DFT results

Task: estimate the HSE06@PBE result for AlNbO4 in Cmmm (+2.4% equibiaxial strain in (010)).
Answer: calculated band-gap energy 3.43 eV

Task: estimate the PBEsol result for YNbO4 in P4/nbm.
Answer: calculated band-gap energy 3.63 eV
In experiments on YNbO4 (monoclinic fergusonite, C2/c), the band gap is 4.56 eV (powder, 300 K, diffuse reflectance).

Task: estimate the PBE result for BCdZn3 in P6/mmm (at p = 6 GPa).
Answer: calculated band-gap energy 0.00 eV

Q: What does LDA give for a 2D slab of MoSe6TaZr?
A: The calculated band-gap energy is 0.00 eV.

Q: What does HSE06 give for TaNbO5 in Pm?
A: The calculated band-gap energy is 3.01 eV.

Task: estimate the HSE06 result for GeO8Pb2Si in Cmm2 (+1.5% equibiaxial strain in (010)).
Answer: calculated band-gap energy 0.94 eV

Task: estimate the LDA result for S7SeVW3 in P3m1.
Answer: calculated band-gap energy 0.00 eV

Q: What does WC give for S2Sn in I-42d?
A: The calculated band-gap energy is 1.72 eV.
When S2Sn (P-3m1) is measured, the band gap is 2.31 eV.

Task: estimate the GW (G0W0 from PBEsol) result for ordered Sn0.25Si0.75C in P3m1.
Answer: calculated band-gap energy 1.74 eV

Task: estimate the rSCAN result for orthorhombic ZnSiN2 in Pna21.
Answer: calculated band-gap energy 3.71 eV

Task: estimate the PBE result for ordered Ta0.5Nb0.5N in Imm2 (+3% uniaxial deformation along [001]).
Answer: calculated band-gap energy 0.00 eV

Q: What does PBEsol give for AlBGa2P4 in Pm (biaxially strained by -4.5% in the (001) plane, cell otherwise fixed) (remark: doubtful: the gap is so narrow that the bands may be crossed or inverted)?
A: The calculated band-gap energy is 0.05 eV.

Task: estimate the r2SCAN result for MoS4Se4W3 in P-6m2.
Answer: calculated band-gap energy 0.58 eV

Task: estimate the LDA+SOC result for Al3As2GaP2 in Pm (+1% equibiaxial strain in (001)).
Answer: calculated band-gap energy 1.30 eV

Task: estimate the GW (G0W0 from PBE) result for ordered Sc0.75Al0.25N in P-43m (+1.5% uniaxial deformation along [110]).
Answer: calculated band-gap energy 3.46 eV

Task: estimate the PBE0@PBE result for Nb2O9Pb4 in P-3m1 (at p = 2 GPa).
Answer: calculated band-gap energy 4.00 eV

Task: estimate the r2SCAN result for AsInPt2 in Pmn2_1.
Answer: calculated band-gap energy 0.00 eV

Task: estimate the GLLB-SC result for calcite-type BGaO3.
Answer: calculated band-gap energy 6.75 eV

Q: What does GW (G0W0 from PBE) give for cubic O3SrTi (+1.6% equibiaxial strain in (110))?
A: The calculated band-gap energy is 3.14 eV.
In experiments on unstrained O3SrTi (perovskite, Pm-3m), the band gap is 3.1 eV (indirect).

Task: estimate the HSE06@PBE result for MoS3SeW in Cm.
Answer: calculated band-gap energy 1.23 eV

Q: What does PBE+D3(BJ) give for Hf2S6Zr in R-3 (+1% equibiaxial strain in (0001))?
A: The calculated band-gap energy is 0.83 eV.

Task: estimate the LDA result for Janus SSeSn (+1.2% equibiaxial strain in (0001)).
Answer: calculated band-gap energy 0.49 eV
Experiment gives SSeSn (alloy, P-3m1) a band gap of 1.59 eV (nanostructure, diffuse reflectance).

Q: What does HSE06@PBE give for a 2D slab of Te2W (biaxial strain ε_∥ = -1.5%) (remark: doubtful: the step to a band edge, which was taken from another method's bands, may not hold here)?
A: The calculated band-gap energy is 1.67 eV.

Q: What does GLLB-SC give for a 2D slab of GaSe (uniaxial Δa/a_0 = +1.5% at fixed transverse dimensions, with a the shortest lattice vector)?
A: The calculated band-gap energy is 2.96 eV.

Q: What does r²SCAN+D3(BJ)-ATM give for GeSi5W3 in Fmm2 (+4.5% equibiaxial strain in (001))?
A: The calculated band-gap energy is 0.00 eV.

Task: estimate the LDA result for MgCdSn2Se4 in P2/m.
Answer: calculated band-gap energy 0.00 eV

Q: What does BLYP give for MoS4Ti in P-6m2?
A: The calculated band-gap energy is 0.00 eV.

Task: estimate the SCC-DFTB (tight binding) result for 4H-Ag in P63/mmc.
Answer: calculated band-gap energy 0.00 eV
When Ag (Fm-3m) is measured, the band gap is 0 eV (a metal, no gap).

Task: estimate the PBEsol result for CdCl6Cs2Sn in P4/mmm (remark: doubtful: the gap is so narrow that the bands may be crossed or inverted).
Answer: calculated band-gap energy 0.05 eV

Q: What does HSE03 give for K2IrF6 in P-3m1?
A: The calculated band-gap energy is 1.60 eV.

Task: estimate the r2SCAN result for Al3Co4Ti in Im-3m (lattice parameters set to Co4Al3Fe values).
Answer: calculated band-gap energy 0.00 eV

Task: estimate the HSE06@PBE result for ordered Mg0.75Zn0.25O in Pm-3m (-1% equibiaxial strain in (001)).
Answer: calculated band-gap energy 4.02 eV